First-principles data

[BLYP] orthorhombic Ge2N2O [Cmc2_1, orthorhombic], ε_[010] = +1%, uniaxial: average volume per atom = 14.9 A^3/atom; vs experiment: unstrained Ge2N2O (Cmc21): volume 13.68 Å³/atom (diffraction)
[PBEsol] orthorhombic Au4AgSn3 [Pmm2, orthorhombic], ε_[001] = -2%, uniaxial: average volume per atom = 21.6 A^3/atom
[r²SCAN] orthorhombic RbKPdBr4 [Pmmm, orthorhombic]: average volume per atom = 35.9 A^3/atom
[r²SCAN] tetragonal SrRhGe3 [I4mm, tetragonal], 5 GPa: average volume per atom = 19.1 A^3/atom
[r²SCAN+SOC] orthorhombic KAuS [Pnma, orthorhombic]: average volume per atom = 30.9 A^3/atom; vs experiment: KAuS (Cmcm): volume 26.89 Å³/atom (diffraction)
[rMS-RPBEl] monoclinic In4NSbAs2 [Pm, monoclinic]: average volume per atom = 26.7 A^3/atom
[r²SCAN] tetragonal In4PN2Sb [P-4m2, tetragonal]: average volume per atom = 22.0 A^3/atom
[HSE06] orthorhombic In7N3As3Sb [Imm2, orthorhombic], ε_[001] = -2.4%, uniaxial: average volume per atom = 22.7 A^3/atom
[r²SCAN] tetragonal HfTaGa [P4/nmm, tetragonal]: average volume per atom = 18.5 A^3/atom
[BEEF-vdW] CdHg3Te4 [I-42m]: average volume per atom = 38.1 A^3/atom
[MS0] tetragonal ScAgSe2 [P-42_1m, tetragonal]: average volume per atom = 22.0 A^3/atom
[SevenNet-l3i5 (machine-learned potential)] monoclinic NiWO4, biaxially strained by +3% in the (100) plane (remark: not the ground state): average volume per atom = 11.6 A^3/atom; vs experiment: unstrained NiWO4 (P2/c): volume 10.65 Å³/atom (diffraction)
[PBEsol] triclinic Cu2BiAlOSe3 [P1, triclinic] (remark: doubtful: it relaxed to a cell whose proportions differ from the given one's by over 8%): average volume per atom = 20.0 A^3/atom
[LDA] tetragonal ReNCl4 [I4, tetragonal]: average volume per atom = 20.4 A^3/atom
[r²SCAN] Ru2Ga3 [I4/mmm], -0.75% uniaxial strain along [100]: average volume per atom = 13.7 A^3/atom
[HSE06] PrAgO [P4/nmm]: average volume per atom = 20.6 A^3/atom
[HSE06] orthorhombic Pb2Sb2O7 [Imma, orthorhombic]: average volume per atom = 13.9 A^3/atom; vs experiment: Pb2Sb2O7 (Fd-3m): volume 12.78 Å³/atom (diffraction)
[HSE06] tetragonal GeS2 [I4_1/amd, tetragonal]: average volume per atom = 21.2 A^3/atom; vs experiment: GeS2 (I-42d): volume 22.88 Å³/atom (diffraction)
[SOGGA] tetragonal MgNbGa2 [P4/mmm, tetragonal]: average volume per atom = 16.1 A^3/atom
[PET-OMat-S (machine-learned potential)] Sc2ZnAg [Fm-3m]: average volume per atom = 19.6 A^3/atom
[MACE-MPA-0 (machine-learned potential)] orthorhombic KIO3 [Pmn2_1, orthorhombic]: average volume per atom = 19.0 A^3/atom; vs experiment: KIO3 (P1): volume 17.76 Å³/atom (diffraction)
[WC] rhombohedral LiAuH2 [R-3m, rhombohedral]: average volume per atom = 10.3 A^3/atom
[HSE06] rhombohedral PbAl2HfSe6 [R-3, rhombohedral]: average volume per atom = 26.6 A^3/atom
[SOGGA] LaCu5 [F-43m]: average volume per atom = 14.6 A^3/atom